Crystal & Space group & System & Theory & Remark & Result & lab value \\
\hline
AgCdZr2 & P4/mmm, tetragonal & - & LDA (VWN) & - & density of states within about 0.2 eV of the Fermi energy 1.035 states/eV per atom; average Fermi velocity 3.951 10⁵ m/s & - \\
C3Nb2Zr & Immm, orthorhombic & - & HSE06 hybrid DFT & - & density of states within about 0.2 eV of the Fermi energy 0.262 states/eV per atom & - \\
AsGa3Sb2 & P3m1, trigonal & - & DFT (PBEsol) & - & density of states within about 0.2 eV of the Fermi energy 0.040 states/eV per atom & - \\
CaLaSe2 & P4/mmm, tetragonal & - & HSE06 hybrid DFT & - & density of states within about 0.2 eV of the Fermi energy 0.265 states/eV per atom; average Fermi velocity 8.582 10⁵ m/s & - \\
Ge2V & P6_222, hexagonal & lattice parameters set to TiGe2 values & PBEsol+SOC & - & density of states within about 0.2 eV of the Fermi energy 0.679 states/eV per atom; maximum absolute local orbital moment 0.000 Bohr magnetons & - \\
NiPtScSn & F-43m, cubic & - & r2SCAN meta-GGA & - & density of states within about 0.2 eV of the Fermi energy 0.552 states/eV per atom; average Fermi velocity 4.777 10⁵ m/s; ħω_p (directional average) 4.528 eV; ⟨ρλ⟩ (orientational average) 12.22 10⁻¹⁶ Ω m² & - \\
NbRuSi & P-6m2, hexagonal & +1% isotropic strain within the (10-10) plane & HSE06 hybrid DFT & - & density of states within about 0.2 eV of the Fermi energy 0.384 states/eV per atom; average Fermi velocity 7.031 10⁵ m/s; energy relative to the unstrained structure 3.402 meV per atom; mean in-plane normal stress in the tension-positive convention 3.675 GPa & - \\
MgOSc3 & Pm-3m, cubic & - & DFT-LDA & - & density of states within about 0.2 eV of the Fermi energy 0.615 states/eV per atom & - \\
CoHf2 & I4/mcm, tetragonal & - & DFT (PBEsol) & - & density of states within about 0.2 eV of the Fermi energy 1.066 states/eV per atom; modulus of rigidity (Hill average) 33.19 GPa; E_Hill 92.41 GPa; elastic stiffness constant C11 197.5 GPa; elastic stiffness constant C12 175.0 GPa; elastic stiffness constant C13 84.15 GPa & - \\
FeNiZr4 & P4/mmm, tetragonal & - & HSE06 hybrid DFT & - & density of states within about 0.2 eV of the Fermi energy 0.468 states/eV per atom; spin polarisation in the vicinity of the Fermi level -22.73 %; largest on-site spin moment 2.810 Bohr magnetons & - \\
C3Ge2Pb5 & I-4m2, tetragonal & - & MGGAC & doubtful & density of states within about 0.2 eV of the Fermi energy 0.147 states/eV per atom & - \\
Sr2GaO4 & I4/mmm & - & r2SCAN meta-GGA & doubtful: the average over energy may be far from the value at the Fermi level itself, and can even change the other way & density of states within about 0.2 eV of the Fermi energy 1.349 states/eV per atom & - \\
CoRu2 & P-62m, hexagonal & - & DFT-LDA & - & density of states within about 0.2 eV of the Fermi energy 1.142 states/eV per atom & - \\
ordered Mn2Ga0.5Al0.5 & Cmmm, orthorhombic & - & optB88-vdW & - & density of states within about 0.2 eV of the Fermi energy 1.015 states/eV per atom & - \\
Cr2Se3 & R-3c & - & DFT-LDA & - & density of states within about 0.2 eV of the Fermi energy 0.151 states/eV per atom; spin polarisation in the vicinity of the Fermi level 99.48 %; largest on-site spin moment 3.334 Bohr magnetons & Cr2Se3 (R-3): ordered moment 2.6 μB (for Cr, 6.5 K, quoted from the magnetic structure study of Adachi et al.) \\
TiWSi4 & F222 & - & DFT-LDA & - & density of states within about 0.2 eV of the Fermi energy 0.330 states/eV per atom & - \\
BNi2 & I4/mcm, tetragonal & [001] axis strained uniaxially by -2.4% & TPSS & - & density of states within about 0.2 eV of the Fermi energy 0.634 states/eV per atom & - \\
AgGa & R-3m, rhombohedral & - & vdW-DF3-opt2 & - & density of states within about 0.2 eV of the Fermi energy 0.353 states/eV per atom; average Fermi velocity 10.81 10⁵ m/s & - \\
MoTa3 & Cmcm, orthorhombic & - & HSE06 hybrid DFT & - & density of states within about 0.2 eV of the Fermi energy 0.821 states/eV per atom & - \\
Al3NiRu2 & P-3m1, trigonal & pressurized to 7.5 GPa & HSE12s & - & density of states within about 0.2 eV of the Fermi energy 0.173 states/eV per atom & - \\
GdSnS & P4/nmm & - & optB86b-vdW+U & - & density of states within about 0.2 eV of the Fermi energy 0.419 states/eV per atom; spin polarisation in the vicinity of the Fermi level -10.50 %; largest on-site spin moment 6.886 Bohr magnetons & - \\
C2PtSc & P4/nmm, tetragonal & lattice parameters set to ScCoC2 values & DFT (PBEsol) & - & density of states within about 0.2 eV of the Fermi energy 0.213 states/eV per atom & - \\
Ti6Cd2Cu & Fmmm & +2.25% uniaxial strain along [010] & r²SCAN+SOC & - & density of states within about 0.2 eV of the Fermi energy 0.768 states/eV per atom; energy relative to the unstrained structure 1.014 meV per atom; stress along the uniaxial loading direction (positive for tension) 0.830 GPa & - \\
CoRhTa & C2/m, monoclinic & -1.5% isotropic strain within the (001) plane & HSE06 hybrid DFT & - & density of states within about 0.2 eV of the Fermi energy 0.403 states/eV per atom; energy relative to the unstrained structure 9.619 meV per atom; mean in-plane normal stress in the tension-positive convention -7.622 GPa & - \\